Calculated properties

NiAuPd3Al [P-6m2]
functional: DFT-HSE06
computed Eg: 0.00 eV

wurtzite indium phosphide, +0.75% shear strain between [0001] and [1-100]
functional: DFT-HSE06
CBM effective mass: 0.09 mₑ
experiment: InP (P63mc): electron mass = 0.078 m_e (nanostructure, along c, magneto-photoluminescence up to 29 T)

Bi₂Fe [No. 140], spins up-down-up-down
functional: DFT (LDA)
remark: doubtful
ΔE vs. the FM-start solution: 204.2 meV per Fe atom

Mg₃Au₄Mn [No. 139]
functional: MACE-MPA-0 (machine-learned potential)
remark: without LO-TO splitting
maximum zone-center phonon frequency (no LO-TO splitting): 254 1/cm

C₂H₆N₄Se₂ [No. 14], at 1.5 GPa
functional: r²SCAN+D3(BJ)-ATM
CBM effective mass: 2.92 mₑ

Na2CaHfTe4 [P2/m], +1% biaxial strain in the (010) plane
functional: PET-MAD-S 1.6+D3(BJ) (machine-learned potential)
volume per atom: 29.9 A^3/atom

SnFeTl₂Te₄ [No. 121]
functional: DFT-HSE06
maximum spin magnetic moment on a single atom: 3.517 μB

ZrRu2Si3 [I4/mmm]
functional: optPBE-vdW
N(E) within ~0.4 eV of EF: 0.707 states/eV per atom

rhombohedral KNbO3 [R3m]
functional: r²SCAN+D3(BJ)
CBM effective mass: 0.72 mₑ

CuPdAsO [No. 129]
functional: DFT-r2SCAN
remark: doubtful
enthalpy of formation: -0.36 eV atom⁻¹

WFe2Ni [P4/mmm], +0.8% biaxial strain in the (001) plane
functional: DFT (LDA)
magnetization M: 0.00 Bohr magnetons per atom

Al₄AgPt₂Co [No. 47]
functional: DFT-PBEsol
volume per atom: 14.0 A^3/atom

orthorhombic silver aluminate
functional: DFT-PBEsol
threshold energy for strong absorption (10 per micrometer): 3.566 eV
589 nm reflectivity: 13.62 %
refractive index at a wavelength of 589 nm: 2.154
imaginary part of the refractive index at 589 nm: 0.165
refractive index at a wavelength of 193 nm: 2.076
imaginary part of the refractive index at 193 nm: 0.887

Ni₇PdPtCo₃ [No. 47]
functional: PBEsol+DMFT
largest lasting magnetic moment of any d shell in the paramagnetic regime: 1.488 μB
highest instantaneous on-site magnetic moment of the d electrons: 1.833 μB

Ni₂FeMn [No. 47], +1.5% uniaxial strain along [001]
functional: DFT-PBEsol
remark: not the ground state; doubtful
axial stress under uniaxial loading (tensile positive): 4.674 GPa

strontium oxide (SrO) [No. 194], +1% biaxial strain in the (11-20) plane
functional: rigid-ion Morse (force field)
volume per atom: 17.4 A^3/atom
experiment: unstrained SrO (Fm-3m): volume = 14.99 Å³/atom (diffraction)

Cd₃PbSeTe₃ [No. 160]
functional: DFT-HSE06
remark: doubtful: it includes the strain energy of another functional's geometry
enthalpy of formation: -0.53 eV atom⁻¹

GaAlSe2 [P-6m2]
functional: r²SCAN+rVV10
enthalpy of formation: -0.75 eV atom⁻¹

VNaN₂ [No. 227]
functional: DFT-HSE06
volume per atom: 16.8 A^3/atom

RuMnGe [No. 194]
functional: DFT-HSE06
magnetization M: 1.21 Bohr magnetons per atom

CdSiN₂ [No. 122], +1.2% biaxial strain in the (001) plane
functional: DFT-HSE06
volume per atom: 11.8 A^3/atom

AgScSe₂ [No. 164], +0.75% biaxial strain in the (10-10) plane
functional: mBJ
remark: doubtful
CBM effective mass: 0.67 mₑ

SnCa₃F₂ [No. 63], at 0.5 GPa
functional: SG4
remark: doubtful
harmonic mean of the directional hole effective masses: 0.530 mₑ

Al₃CuCo₂ [No. 123]
functional: DFT-r2SCAN
volume per atom: 11.8 A^3/atom

Zr6Mo [R-3]
functional: DFT-PBEsol
enthalpy of formation: 0.02 eV atom⁻¹

lanthanum oxide (La₂O₃) [No. 62]
functional: DFT-PBEsol
CBM effective mass: 0.79 mₑ

CdCl2-type CoCl2 [R-3m]
functional: RPA@r²SCAN
enthalpy of formation: -0.98 eV atom⁻¹
experiment: formation enthalpy = -325.5 kJ/mol, or -1.125 eV/atom (CdCl2 type)

Mg6SnO8 [Fm-3m]
functional: PBEsol+D3(BJ)
remark: doubtful: it includes the strain energy of another functional's geometry
enthalpy of formation: -2.61 eV atom⁻¹

ZnPt₅ [No. 123]
functional: DFT-PBEsol
remark: without LO-TO splitting
maximum zone-center phonon frequency (no LO-TO splitting): 216 1/cm

AgAuZnSiS4 [I-4], -1% biaxial strain in the (001) plane
functional: PET-OMAD-S (machine-learned potential)
elastic strain energy: 0.888 meV atom⁻¹
average of the two in-plane principal stresses (tension taken as positive): -0.708 GPa

LiO₂Cl [No. 138]
functional: rev-vdW-DF2
a: 4.722 Å
lattice parameter c: 10.06 Å
ρ: 2.203 g/cm3
average nearest-neighbor distance ⟨dNN⟩: 1.690 Å
experiment: a = 4.722, c = 10.298 Å (293 K, diffraction)

HfSrBaS₄ [No. 65], +0.5% biaxial strain in the (001) plane
functional: r²SCAN+SOC
computed minimum direct energy gap: 1.075 eV